Q: What does PBE0@PBE give for orthorhombic ZnHgMgTe₃ [Imm2, orthorhombic]?
A: The calculated band gap is 2.12 eV.

Q: What does GFN1-xTB (tight binding) give for trigonal Sn₇Ge₃Si₂ [P3m1, trigonal] (-1.6% strain applied along the [1-100] axis)?
A: The volume is 29.0 Å³/atom.

Q: What does LDA give for trigonal Sc₂Ge₂Te₅ [P-3m1, trigonal] (remark: without LO-TO splitting)?
A: The highest zone-center phonon frequency is 248 cm-1.

Task: estimate the PBEsol result for tetragonal SiSe₂ [I-42d, tetragonal] (remark: doubtful).
Answer: hole mass (harmonic mean over directions) 0.470 m_e

Task: estimate the MACE-MPA-0 (machine-learned potential) result for hexagonal Y₅Si₃C [P6₃/mcm, hexagonal] (+3.6% strain applied along the [1-100] axis).
Answer: volume 22.4 Å³/atom

Q: What does WC give for orthorhombic ordered Mg₀.₅Cd₀.₅ScV [Cmmm, orthorhombic] (+2.4% (001) biaxial strain, out-of-plane dimension fixed)?
A: The density of states within about 0.2 eV of the Fermi level is 0.669 states/eV per atom.

Q: What does HSE06@PBE give for orthorhombic K₆Cl₅I [Cmmm, orthorhombic]?
A: The calculated band gap is 5.65 eV.

Task: estimate the PW91 result for an ultrathin sheet of GeSe (uniaxial strain of +3% parallel to the shortest primitive vector).
Answer: hole mass (harmonic mean over directions) 0.261 m_e, energy relative to the unstrained cell 3.792 meV/atom and uniaxial stress, positive in tension 0.936 N/m

Q: What does MACE-MPA-0 (machine-learned potential) give for orthorhombic ordered Sn₀.₁Ge₀.₉ [Imm2, orthorhombic] (-3% (100) biaxial strain)?
A: The energy relative to the unstrained cell is 19.51 meV/atom and the mean in-plane stress, positive in tension is -4.356 GPa.

Task: estimate the optB88-vdW result for monoclinic Ge₃Hf₃N₈ [Pm, monoclinic].
Answer: mean electron effective mass 0.28 m_e

Q: What does r2SCAN+rVV10 give for trigonal NbVCN [P3m1, trigonal] (-1.5% (11-20) biaxial strain)?
A: The density of states within about 0.2 eV of the Fermi level is 0.515 states/eV per atom and the mean Fermi velocity is 3.614 10⁵ m/s.

Task: estimate the MACE-MPA-0+D3(BJ) (machine-learned potential) result for cubic HgTe [F-43m, cubic] (remark: without LO-TO splitting).
Answer: highest zone-center phonon frequency 106 cm-1
Experiment gives HgTe (zinc blende, F-43m) a highest zone-centre phonon of 116 cm⁻¹ (film, 1.5 K, resonant Raman scattering).

Q: What does GFN1-xTB (tight binding) give for Cu3IBr2 [P-3m1]?
A: The bulk modulus is 68 GPa.

Q: What does SevenNet-0 (machine-learned potential) give for NaFe4BiO8 [R3m] (remark: not the ground state; without LO-TO splitting)?
A: The highest zone-center phonon frequency is 637 cm-1.

Q: What does SevenNet-0 (machine-learned potential) give for trigonal Pd₃Pt₂Ge₂Si₃ [P3m1, trigonal] (remark: doubtful: it relaxed to a cell whose proportions differ from the given one's by over 8%)?
A: The formation energy is -0.33 eV/atom.

Q: What does LDA give for monoclinic ordered Ge₀.₅Si₂.₅N₄ [Pm, monoclinic] (-2.4% (100) biaxial strain)?
A: The calculated band gap is 4.06 eV.

Task: estimate the PBE result for hexagonal ordered W₀.₅Mo₀.₅Se₂ [P-6m2, hexagonal] (remark: doubtful: it includes the strain energy of another functional's geometry).
Answer: formation energy -0.59 eV/atom

Task: estimate the PBE result for HfWO4 [P21] (+2.4% uniaxial strain along [100]).
Answer: energy relative to the unstrained cell 4.742 meV/atom and uniaxial stress, positive in tension 5.829 GPa

Q: What does PET-OMAD-S (machine-learned potential) give for tetragonal SiPdGe [P4/nmm, tetragonal]?
A: The volume is 15.9 Å³/atom.

Q: What does PET-OMat-S (machine-learned potential) give for orthorhombic ordered Nb₀.₂₅Ta₀.₇₅Si [Pmm2, orthorhombic]?
A: The lowest optical phonon at the zone centre (negative if imaginary) is 62.06 cm⁻¹.

Q: What does PBEsol give for HfWSiPd [Pmmm] (remark: doubtful: it includes the strain energy of another functional's geometry)?
A: The formation energy is -0.34 eV/atom.

Q: What does PET-OMat-S (machine-learned potential) give for KLiMoN2 [P-4m2]?
A: The elastic constant C11 is 102.9 GPa, the elastic constant C12 is 112.6 GPa, the elastic constant C13 is 23.57 GPa, the elastic constant C33 is 83.97 GPa and the elastic constant C44 is -0.43 GPa.

Q: What does PBE give for rhombohedral GaInO₃ [R-3, rhombohedral]?
A: The mean electron effective mass is 0.17 m_e.

Task: estimate the PET-OMAD-S (machine-learned potential) result for trigonal AlW₂Ti₂C₃ [P3m1, trigonal] (-2% strain applied along the [0001] axis).
Answer: volume 11.6 Å³/atom

Task: estimate the GFN1-xTB (tight binding) result for Ge2SiC [R3m].
Answer: volume 17.1 Å³/atom

Q: What does PBEsol give for hexagonal ordered W₀.₁₂₅Mo₀.₈₇₅N [P-6m2, hexagonal] (-0.5% strain applied along the [0001] axis)?
A: The lattice constant a is 2.837 Å, the lattice constant c is 22.53 Å, the density is 10.23 g/cm³, the mean distance to the nearest neighbour is 2.140 Å, the shortest distance from N to its first shell of neighbours is 2.119 Å and the longest distance from N to its first shell of neighbours is 2.221 Å.

Task: estimate the MS2 result for monoclinic VMnSb₂Br₂ [Pm, monoclinic] (in the MnVAs₂Br₂ lattice).
Answer: net magnetic moment 0.35 μB/atom

Task: estimate the PBEsol result for orthorhombic Al₆Ir₂Pt [Pmmm, orthorhombic] (-1% (001) biaxial strain).
Answer: longest distance from Pt to its first shell of neighbours 2.777 Å and strain normal to the (001) plane 0.476 %

Task: estimate the PBE0 result for hexagonal Ti₃Mg₂O₈ [P6₃mc, hexagonal].
Answer: calculated band gap 5.01 eV

Q: What does PBEsol give for an ultrathin sheet of MoTe₂ (+4.8% uniaxial strain along the shortest lattice vector, other dimensions fixed)?
A: The mean distance to the nearest neighbour is 2.697 Å, the height between the outermost atoms is 3.541 Å, the shortest distance from Mo to its first shell of neighbours is 2.697 Å and the longest distance from Mo to its first shell of neighbours is 2.726 Å.

Q: What does PBEsol+D3(BJ) give for Ag3BiO3 [R3c]?
A: The calculated smallest direct gap is 1.641 eV.

Task: estimate the PET-MAD-S 1.6 (machine-learned potential) result for Sc2InN3 [I4/mmm] (-0.5% biaxial strain in the (001) plane) (remark: without LO-TO splitting).
Answer: highest zone-center phonon frequency 577 cm-1